HSE06 predicts that Al2CS in P-3m1 has a calculated E_g of 3.36 eV. r²SCAN predicts that In3Sb5O12 in I-43m has a formation energy from the elements of -1.57 eV per atom. r²SCAN gives Ag2GaBO4 in I-4 a lattice thermal conductivity along the a axis at 300 K from the Boltzmann transport equation with r2SCAN of 1.60 W/mK, a κ_ph(300 K) parallel to b from the Peierls–Boltzmann equation at the r²SCAN level of 1.60 W/mK, a r2SCAN BTE lattice thermal conductivity along c at 300 K of 1.22 W/mK, a Λ at κ_cum/κ_L = 0.5 (r2SCAN phonon BTE, 300 K) of 4.4 nm, an average lattice thermal conductivity κ_L at 300 K without isotope scattering (Boltzmann transport equation, r2SCAN) of 1.48 W/mK and a τ_4ph⁻¹/τ_tot⁻¹ for heat-carrying modes (r2SCAN-BTE, T = 300 K) of 31.6 %. HSE06 gives Ag2CdZn3Ga2Se8 in P1 a κ_ph at 300 K along the most thermally conductive direction, from the BTE at the HSE06 level of 2.82 W/mK. r²SCAN predicts that Zn6VO4(PO4)3 in P1 has a ρ of 4.04 g/cm^3, a decomposition energy ΔE_d (compound minus competing phases) of 12 meV atom⁻¹ and an atomization energy per atom of 4.78 eV per atom. r²SCAN predicts that Fe3Ir4 in I4/mmm has an atomic volume of 13.4 A^3/atom. ensemble Monte Carlo (on r2SCAN's valleys corrected by HSE06) gives LiZn2GaSe4 in I-42m a percentage fall in electron velocity from its maximum on doubling the field of 36 %, an electron v_d,max of 1.59 10⁷ cm/s, an E-field to attain 90% of max. electron velocity of 35 kV/cm, a μ_e along the field (Monte Carlo) of 540 cm²/(V s), a field E_peak of maximum electron drift velocity of 46 kV/cm and a mean electron energy ⟨E⟩ (F = 100 kV/cm) of 0.652 eV. r²SCAN predicts that Pd2ThO4 in I4_1/a has an atomic volume of 12.8 A^3/atom. r²SCAN predicts that TiV3 in Fm-3m has a G-modulus of 52 GPa and a Young's modulus of elasticity of 133 GPa. TASK gives 1T-PtS2 in P-3m1 a calculated direct–fundamental bandgap difference (TASK) of 0.21 eV. r²SCAN predicts that KSmS2 in R-3m has a formation energy from the elements of -2.17 eV per atom. r2SCANh predicts that AgGaTeS in Cc has a formation energy from the elements of -0.50 eV per atom. Boltzmann equation in the hybrid HSE06 gives La4Ge3 in I-43d (remark: without scattering by electrons) a lattice thermal conductivity anisotropy ratio κ_max/κ_min at 300 K (BTE, HSE06) of 1.00, a LTC in the most thermally resistive direction at 300 K from the phonon Boltzmann equation at the HSE06 level of 2.03 W/mK and a mean phonon thermal conductivity at 300 K from Boltzmann transport with the HSE06 hybrid functional of 2.03 W/mK. r²SCAN predicts that the (112) facet of Ba5Bi2O2 in P4/mmm has a surface formation energy of 0.47 J m⁻². r2SCAN+rVV10 predicts that Bi3InO7 in C222_1 has a net magnetic moment μ of 0.00 μ_B/atom. OFR2 gives YbHg2 in P6/mmm a net magnetic moment μ of 0.00 μ_B/atom. r²SCAN gives zinc-blende AlP in F-43m a calculated E_g of 1.92 eV. When AlP (F-43m) is measured, the band gap is 2.5 eV (4 K, excitonic edge of the indirect gap). Boltzmann equation in r2SCAN+rVV10, with Si's mass set to 128 gives Sc2SiS in I4_1/amd (temperature: 300, grain: 20, mass of: Si, mass: 128.0) a mean phonon Γ/ω at 300 K (r2SCAN BTE, atomic mass of one species altered) of 0.51 %, a wave-like tunneling fraction of the lattice thermal conductivity at 300 K from the Boltzmann transport equation in r2SCAN with the mass of one element altered of 0.87 %, a relative weight of four-phonon processes in the scattering of heat-conducting phonons at 300 K after changing the mass of one atomic species (r2SCAN Boltzmann transport) of 6.2 % and a Λ_50 at 300 K (phonon BTE, r2SCAN, mass of one element changed) of 63.3 nm. BSE on r2SCAN gives α-Mg3N2 a N K-edge XLD of 0.00 Mb and a Bethe-Salpeter exciton binding energy E_b of the first N 1s absorption peak of -1.0 eV. HSE06 predicts that Cd3Ti2O7 in Cmc2_1 has a calculated E_g (direct) of 3.61 eV, a ρ of 6.48 g/cm^3 and a decomposition energy ΔE_d (compound minus competing phases) of 43 meV atom⁻¹. r²SCAN gives the (041) facet of Fe2AlB2 MAB phase a surface formation energy of 2.25 J m⁻². r²SCAN gives the (001) facet of Ni5ZnAl2 in Cmmm (NSP calculation) a surface formation energy of 2.33 J m⁻². r²SCAN gives Sr2Pd2Au15 in R-3m a ρ of 14.90 g/cm^3, a decomposition energy ΔE_d (compound minus competing phases) of 24 meV atom⁻¹, an atomization energy per atom of 3.61 eV per atom and an electronic density of states at the Fermi level N(E_F) of 0.30 per eV per atom. r²SCAN gives Li6UPd12 in R-3 a bulk modulus of 105 GPa. Boltzmann equation in the hybrid HSE06 predicts that ZnTe (temperature: 300) has a Tr(κ_ph)/3 at 300 K at the HSE06 level of 17.29 W/mK, a LTC in the most thermally resistive direction at 300 K from the phonon Boltzmann equation at the HSE06 level of 17.29 W/mK, a lattice thermal conductivity anisotropy ratio κ_max/κ_min at 300 K (BTE, HSE06) of 1.00, an average phonon linewidth as a percentage of frequency at 300 K from a BTE calculation at the HSE06 level of 0.99 % and a relative weight of the Wigner coherence term in κ_lat at 300 K (BTE with the HSE06 hybrid functional) of 0.67 %. In the lab, ZnTe (F-43m) shows a thermal conductivity of 18 W/(m K) (300 K). G₀W₀@r2SCAN, with spin-orbit coupling where it matters, at 300 K gives BaMgO2 in P3_121 a DOS mass of holes m_dh from G0W0 quasiparticle bands of 11.34 m0. perturbation theory (r2SCAN) gives Mg2HgCdS4 in I-42m a high-frequency dielectric constant used as input to AMSET of 5.0. AMSET without the carriers' screening of phonons (r2SCAN's bands fitted to HSE06's, with spin-orbit coupling) predicts that K2Te3 in Pnma has a relative contribution of polar optical phonons to hole scattering in the pure crystal at 600 K of 94 %, an AMSET peak σS² along the most favorable axis divided by σS² along the least favorable axis at equal p-type doping and 600 K of 6.7, a (S²σ)_max for hole doping along the highest-PF axis (AMSET, T = 600 K) of 7.4 μW/(cm K²), an AMSET-predicted p-type electrical conductivity at a carrier density of 10¹⁹ cm⁻³ and T = 600 K of 4 S/cm and a hole mobility at p = 10¹⁹ cm⁻³ and 600 K (AMSET) of 2 cm²/(V s). r²SCAN gives Sm3Ge2Si2 in Immm a ρλ product of 28.8 10⁻¹⁶ Ω m², a minimum ρλ over the transport axes of 17.4 10⁻¹⁶ Ω m², a ρ × λ (worst-case axis) of 49.4 10⁻¹⁶ Ω m² and a degree of current spin polarization (negative when minority-spin dominated) of 0.00 %. r2SCAN+rVV10 gives the (101) facet of ScPt2In2 in Pmmn an electron work function of 4.27 eV. r²SCAN gives Y3MgO in Pm-3m an atomic volume of 22.6 A^3/atom. r2SCAN+U predicts that V2SiO5 in Fddd (remark: without scattering by spins) has a κ_ph,a (300 K, r2SCAN+U BTE) of 17.00 W/mK, a κ_lat,b (300 K, BTE, r²SCAN+U) of 15.84 W/mK, a c-axis lattice thermal conductivity at 300 K from the Boltzmann transport equation with r2SCAN+U of 6.85 W/mK, a phonon thermal conductivity κ_ph in the direction where it is highest, from the Boltzmann equation with r2SCAN+U at 300 K of 17.00 W/mK and an average lattice thermal conductivity of the isotopically pure crystal at 300 K (BTE, r2SCAN+U) of 13.24 W/mK.